Computed values

Q: What does r²SCAN give for half-Heusler HfRhAs?
A: The E_form is -1.07 eV atom⁻¹.

Q: What does r²SCAN give for Nb4Fe5Ni2Si (C2/m, no. 12)?
A: The mean formation energy of a set of vacancies is 2.12 eV.

Task: estimate the r²SCAN result for TiRuO4(130) (Cmmm, no. 65).
Answer: surface energy γ 1.19 J/m²

Q: What does r²SCAN give for the (100) surface of Ca2LaMoO5N (P21)?
A: The surface energy γ is 0.82 J/m².

Task: estimate the r²SCAN result for Ta4BTe8(110) (Pbam, no. 55).
Answer: meta-GGA (r2SCAN) adsorption energy for *H -0.18 eV, CH3 adsorption energy (r2SCAN) 0.42 eV and ΔE(H*) − ΔE(CH3*) computed with r2SCAN -0.60 eV

Q: What does a learned potential, on slabs that it relaxed and DFT didn't give for ZnInGaO4 (P2/m)?
A: The average surface energy of the equilibrium crystal shape from slabs relaxed with a machine-learned potential rather than DFT is 0.84 J/m², the surface area share of the dominant form in the equilibrium morphology (slabs relaxed by ML potential, not DFT) is 53 %, the Wulff shape flatness (MLIP-relaxed slabs, no DFT relaxation) is 2.04, the elongation of the Wulff polyhedron based on surface slabs relaxed by a machine-learned force field instead of DFT is 1.04 and the ECS sphericity from MLFF-relaxed slabs without DFT relaxation is 0.78.

Task: estimate the r²SCAN result for TaNb2N3 (P63/mmc).
Answer: net magnetization 0.00 μB per atom

Q: What does r²SCAN+rVV10 give for ordered CsIn0.5Ga0.5F3(111) (Fm-3m, no. 225) (another termination) (remark: may be polar)?
A: The surface energy γ is 0.54 J/m².

Q: What does r²SCAN give for LiTa5O13 (Pmc21, no. 26) (treated as non-magnetic)?
A: The mean atomic volume is 11.5 A^3/atom.

Task: estimate the r²SCAN result for Sc2HfTaRu4(01-12) (R-3m, no. 166).
Answer: surface energy γ 2.70 J/m²

Q: What does GGA-PBEsol give for Ca3Al2Ti3O12 (Ia-3d, no. 230)?
A: The bulk modulus B is 134 GPa.

Task: estimate the HSE result for ordered Mg0.25Zn0.75O (R3m, no. 160).
Answer: calculated smallest direct gap 2.86 eV
Experimentally, Mg0.25Zn0.75O (alloy, P63mc) has a band gap of 3.83 eV (film, optical absorption).

Q: What does r²SCAN give for beta-tungsten monoboride?
A: The surface energy for the energetically favored orientation and termination is 2.32 J/m² and the Φ (lowest-energy face, lowest-energy termination) is 4.78 eV.

Q: What does HSE give for Cs2BaO2 (R-3m, no. 166)?
A: The calculated smallest direct gap is 2.85 eV.

Q: What does r²SCAN give for the (201) surface of YBiO (P4/nmm)?
A: The surface energy γ is 0.50 J/m².

Q: What does HSE give for AgAl6O9 (P2/m, no. 10)?
A: The calculated band gap E_g is 0.00 eV.

Q: What does r²SCAN give for the (111) surface of Sr2P7Br (P213)?
A: The surface energy γ is 0.38 J/m².

Task: estimate the r²SCANh result for SrCu2GeSe4 (I-42m, no. 121).
Answer: mean atomic volume 23.6 A^3/atom

Task: estimate the r²SCAN+rVV10 result for a neutral Te monovacancy in LiBa2BiTe (P63/mmc, no. 194).
Answer: vacancy-induced change in total magnetic moment 0.00 Bohr magnetons

Task: estimate the r²SCAN result for the (061) surface of Hf2Cu2Ga3 (Cmcm).
Answer: work function φ 4.29 eV

Task: estimate the HSE result for Cs2NaAs (Cmcm).
Answer: calculated band gap E_g 0.92 eV

Task: estimate the r²SCAN+rVV10 result for Zr5Pb3 (P63/mcm, no. 193).
Answer: bulk modulus B 108 GPa

Q: What does r²SCAN give for Hf5NbC6 (P3112, no. 151)?
A: The shear modulus of elasticity is 206 GPa and the E-modulus is 488 GPa.

Q: What does r²SCAN+rVV10 give for a neutral Cu vacancy in CuInTe2 (I-42d) (Cu-rich)?
A: The E_form is 0.13 eV.

Task: estimate the r²SCAN result for the (100) surface of InAlO3 (C2/m).
Answer: surface energy γ 0.57 J/m²

Task: estimate the RPBE result for Co3NiAlSi3(10-11) (R3, no. 146).
Answer: E_ads(O) from RPBE -0.41 eV, adsorption energy of CO calculated with the RPBE functional -1.99 eV and ΔE(*O) − ΔE(*CO) (GGA-RPBE) 1.58 eV

Task: estimate the r²SCAN result for Hf3TaRu4 (Im-3m, no. 229).
Answer: mean atomic volume 16.5 A^3/atom

Q: What does r²SCAN give for PtAuGaSi (Pmn21, no. 31)?
A: The mean atomic volume is 16.4 A^3/atom.

Q: What does HSE give for LiCa7V4O12 (P3m1, no. 156)?
A: The mean atomic volume is 12.0 A^3/atom.

Task: estimate the HSE06, as a correction to r²SCAN+rVV10 result for the (0001) surface of β-GaSe (P63/mmc).
Answer: HSE06 ionisation potential (IP) 5.35 eV and EA (HSE06, most stable surface) 3.59 eV
As measured, GaSe (P-6m2) has an ionisation energy of 5.4 eV (ultraviolet photoemission in ultrahigh vacuum). As measured, GaSe (phase not stated) has an electron affinity of 3.35 eV.

Q: What does r²SCAN+rVV10 give for MgZn2In4Al3SnSbN12 (P1, no. 1)?
A: The calculated smallest direct gap is 0.97 eV.

Task: estimate the r²SCAN+rVV10 result for antimony(III) bromide (Pnma, no. 62).
Answer: E_form -0.66 eV atom⁻¹
When SbBr3 (phase not stated) is measured, the formation enthalpy is -0.673 eV/atom (298 K).